With DFT (PBEsol), we obtain for orthorhombic ordered Hf₀.₅Zr₀.₅TiNbN₃ (Amm2) (remark: doubtful: it relaxed to a cell whose proportions differ from the given one's by over 8%) a mean atomic volume of 10.6 Å³/atom.
Experiment gives Ag3AuS2 (P4132) a volume of 19.13 Å³/atom (diffraction). With r2SCAN meta-GGA, we obtain for Ag3AuS2 (R32) a mean atomic volume of 23.8 Å³/atom.